{"compound": "CoNb₃", "space_group": "Pm-3n", "method": "SevenNet-0 (machine-learned potential)", "mean atomic volume [Å³ per atom]": 16}
{"compound": "BCuHg₂S₄", "space_group": "I-4", "method": "PBEsol+D3(BJ)", "mean atomic volume [Å³ per atom]": 18}
{"compound": "niobium gallium carbide", "space_group": "R3m", "method": "DFT-PBEsol", "mean atomic volume [Å³ per atom]": 14}
{"compound": "1T-NbTe2", "space_group": "P-3m1", "method": "rev-vdW-DF2", "mean atomic volume [Å³ per atom]": 26, "measured": "NbTe2 (C2/m): volume 26.20 Å³/atom (diffraction)"}
{"compound": "Ni2Pd2Au", "space_group": "Pmmm", "system": "1 + 1 superlattice", "method": "EAM (force field)", "mean atomic volume [Å³ per atom]": 14}
{"compound": "FeNb₂", "space_group": "I4/mcm", "method": "SevenNet-l3i5 (machine-learned potential)", "mean atomic volume [Å³ per atom]": 16}
{"compound": "AlB2-type hafnium diboride", "space_group": "P6/mmm", "method": "DFT-PBEsol", "mean atomic volume [Å³ per atom]": 10, "measured": "volume 9.90 Å³/atom (diffraction)"}
{"compound": "YOs2", "space_group": "Fd-3m", "method": "PET-MAD-S 1.6 (machine-learned potential)", "mean atomic volume [Å³ per atom]": 18}
{"compound": "ordered InBr₀.₅Cl₀.₅", "space_group": "P4/mmm", "system": "1/1 superlattice", "method": "DFT (LDA)", "mean atomic volume [Å³ per atom]": 31}
{"compound": "Co₂Ir₄MoTa", "space_group": "C2", "system": "2/2 superlattice", "method": "DFT-r2SCAN", "mean atomic volume [Å³ per atom]": 14}
{"compound": "MgZnSn2Sb4", "space_group": "P2221", "system": "2 + 2 superlattice", "method": "SevenNet-0 (machine-learned potential)", "mean atomic volume [Å³ per atom]": 34}
{"compound": "CaCdO₂", "space_group": "P4/nmm", "system": "4/4 superlattice", "method": "DFT-PBEsol", "mean atomic volume [Å³ per atom]": 13}
{"compound": "ordered PbMgSnTe₁.₅Se₁.₅", "space_group": "Pc", "system": "2/2 superlattice", "method": "PET-OMat-S (machine-learned potential)", "mean atomic volume [Å³ per atom]": 29}
{"compound": "Cu₂Ti", "space_group": "P6/mmm", "method": "DFT-r2SCAN", "mean atomic volume [Å³ per atom]": 13}
{"compound": "HgSeTe₂Zn₂", "space_group": "C222", "method": "DFT-PBEsol", "mean atomic volume [Å³ per atom]": 25}
{"compound": "FeGeLa", "space_group": "P4/nmm", "method": "DFT-HSE06", "mean atomic volume [Å³ per atom]": 21}
{"compound": "zinc-blende germanium carbide", "space_group": "F-43m", "method": "GFN1-xTB (tight binding)", "mean atomic volume [Å³ per atom]": 12}
{"compound": "MgAl2Se2S2", "space_group": "P-4", "system": "2 + 2 superlattice", "method": "TPSS", "mean atomic volume [Å³ per atom]": 24}
{"compound": "PdPtNi6", "space_group": "P-6m2", "system": "1 + 1 superlattice", "method": "PET-OMat-S (machine-learned potential)", "mean atomic volume [Å³ per atom]": 12}
{"compound": "AuIn₃La", "space_group": "I4mm", "method": "PET-OMAD-S (machine-learned potential)", "mean atomic volume [Å³ per atom]": 25}
{"compound": "HfInN₂", "space_group": "P4/mmm", "system": "1/1 superlattice", "method": "rev-vdW-DF2", "mean atomic volume [Å³ per atom]": 13}
{"compound": "Co₄Ir", "space_group": "I4/m", "method": "SevenNet-l3i5 (machine-learned potential)", "mean atomic volume [Å³ per atom]": 11}
{"compound": "BrCeI₅K₂", "space_group": "Cm", "method": "DFT-PBEsol", "mean atomic volume [Å³ per atom]": 41}
{"compound": "GdLuO3", "space_group": "P3m1", "system": "1 + 1 superlattice", "method": "DFT-r2SCAN", "mean atomic volume [Å³ per atom]": 13}
{"compound": "AuPt₂Zn", "space_group": "P4/mmm", "method": "DFT-HSE06", "mean atomic volume [Å³ per atom]": 15}
{"compound": "AlGaN2", "space_group": "P-4m2", "system": "3 + 3 superlattice", "method": "LAK", "mean atomic volume [Å³ per atom]": 11}
{"compound": "HfPd", "space_group": "P4/nmm", "method": "PET-OMAD-S (machine-learned potential)", "mean atomic volume [Å³ per atom]": 18}
{"compound": "CrB-type GeY", "method": "DFT-r2SCAN", "mean atomic volume [Å³ per atom]": 23}
{"compound": "ordered Cs₀.₇₅Rb₀.₂₅SnSb", "space_group": "Cm", "method": "DFT-r2SCAN", "mean atomic volume [Å³ per atom]": 41}
{"compound": "AgCdCuS₂Se₂Sn", "space_group": "C2", "system": "1/1 superlattice", "method": "MACE-MPA-0 (machine-learned potential)", "mean atomic volume [Å³ per atom]": 25}
{"compound": "HfGaSn2", "space_group": "I4/mmm", "method": "DFT-PBEsol", "mean atomic volume [Å³ per atom]": 21}
{"compound": "As₂Hg₄Sr", "space_group": "R-3m", "method": "DFT-r2SCAN", "mean atomic volume [Å³ per atom]": 26}